Calculated properties

crystal & space group & case & method & remark & result & measured \\
\hline
orthorhombic SrBi & Cmcm, #63 & - & SCAN & doubtful: it includes the strain energy of another functional's geometry & formation energy -0.82 eV/atom & - \\
tetragonal InGaAlN3 & I4mm, #107 & - & r2SCAN & - & volume 10.9 Å³/atom & - \\
tetragonal ZnSnO2 & I4mm, #107 & - & LDA & without LO-TO splitting & highest zone-center phonon 553 cm-1 & - \\
tetragonal NiSi & P4/mmm, #123 & - & LDA & - & density of states within about 0.2 eV of the Fermi level 0.396 states/eV per atom & - \\
tetragonal ScBa2BiO6 & P4/mmm, #123 & under biaxial strain of +3% in the (001) plane & PBEsol & - & volume 15.5 Å³/atom & - \\
rhombohedral Li2TaNbO6 & R-3, #148 & under biaxial strain of +1% in the (10-10) plane & PBE & - & lattice constant c 13.99 Å; density 5.788 g/cm³; mean distance to the nearest neighbour 2.003 Å; shortest distance from O to its first shell of neighbours 1.995 Å; longest distance from O to its first shell of neighbours 2.039 Å; strain normal to the (10-10) plane -0.593 % & - \\
La2CrGa10 & I4/mmm & - & PBE & - & largest spin moment on one atom 2.630 μB & - \\
Na4Fe3ZnAs4 & Pmm2 & +0.5% uniaxial strain along [100] & PBE & - & density of states within about 0.4 eV of the Fermi level 0.628 states/eV per atom; spin polarisation near the Fermi level -30.78 %; largest spin moment on one atom 2.563 μB; energy relative to the unstrained cell 0.153 meV/atom; uniaxial stress, positive in tension 0.253 GPa & - \\
hexagonal diamond Si & P63/mmc & -1% biaxial strain in the (10-10) plane & SCC-DFTB (tight binding) & without LO-TO splitting & highest zone-center phonon 512 cm-1 & unstrained Si (4-layer polytype, P63/mmc): highest zone-centre phonon 516 cm⁻¹ (powder, Raman at room temperature) \\
monoclinic Zr2Ti2CoPt & C2/m, #12 & under biaxial strain of -1% in the (100) plane & PET-OMat-S (machine-learned potential) & - & energy relative to the unstrained cell 2.211 meV/atom; mean in-plane stress, positive in tension -2.083 GPa & - \\
wurtzite AlSb & - & under biaxial strain of -1.5% in the (10-10) plane & HSE06@PBE & - & computed band gap 1.43 eV & unstrained AlSb (sphalerite, F-43m): band gap 1.6 eV (298 K) \\
Ca6P3Br2Cl & P31m & - & LAK & doubtful & hole mass (harmonic mean over directions) 1.345 m_e & - \\
NiCl2 & - & sheet & HSEsol & - & computed band gap 3.89 eV & - \\
InGaN2 & Pmc21 & -1% uniaxial strain along [001] & PBE & doubtful & mean transverse strain 0.306 % & - \\
tetragonal LuBiAl2O6 & P4/mmm, #123 & - & MACE-MPA-0 (machine-learned potential) & - & elastic constant C44 128.9 GPa & - \\
Ti & Fm-3m & - & PBE & - & bulk modulus 108 GPa & Ti (hcp, P63/mmc): bulk modulus 108 GPa \\
MgZnO2 & R-3m & +1% biaxial strain in the (0001) plane & WC & doubtful & hole mass (harmonic mean over directions) 1.111 m_e & - \\
monoclinic ZrSnSe4 & P2/m, #10 & - & PBE+D3(BJ) & - & shortest distance from Se to its first shell of neighbours 2.686 Å; longest distance from Se to its first shell of neighbours 2.801 Å & - \\
LaIrIn5 & P4/mmm & - & PET-MAD-S 1.6 (machine-learned potential) & - & volume 24.0 Å³/atom & - \\
monoclinic ZrO2 & - & under biaxial strain of +1.6% in the (010) plane & GLLB-SC & doubtful & electron effective mass 2.82 m_e & - \\
tetragonal Ba2CeTiO6 & P4/mmm, #123 & constrained to the Ba2CeZrO6 lattice & PBEsol & - & computed smallest direct gap 1.694 eV & - \\
rhombohedral ordered Hf0.2Ti0.8N & R-3m, #166 & - & SevenNet-l3i5 (machine-learned potential) & - & formation energy -1.76 eV/atom & - \\
InAl2GaPAs3 & Pm & +0.5% biaxial strain in the (001) plane & MS2 & - & volume 23.6 Å³/atom & - \\
tetragonal InHF2 & P4/mmm, #123 & under biaxial strain of -2.4% in the (001) plane & mBJ & - & electron effective mass 0.48 m_e & - \\